First-principles data

CdGa2S4 in P-42m, No. 111 by HSEsol → volume 22.1 Å³ per atom [experiment: CdGa2S4 (I-4): volume = 22.37 Å³/atom (diffraction)]
As2KMn2Na in P4/nmm, No. 129 by DFT-r2SCAN → formation energy -0.68 eV per atom
Li3RbS4Ti in P2, No. 3 by r²SCANh → formation energy -1.56 eV per atom
K2TiAt6 in P21/c, no spin by r²SCAN+rVV10 → volume 41.4 Å³ per atom
Al4FeMo in P6_422, No. 181 by DFT-r2SCAN → formation energy -0.17 eV per atom
Si3Ti2Zr3 in P6_3/mcm, No. 193 by DFT-r2SCAN → volume 17.5 Å³ per atom
layered double perovskite CdCl12Cs4Sb2 by DFT-HSE06 → calculated band gap 3.25 eV
BiCrO3 in R3c, No. 161 by DFT-r2SCAN → magnetisation μ0M in r2SCAN 0.00 T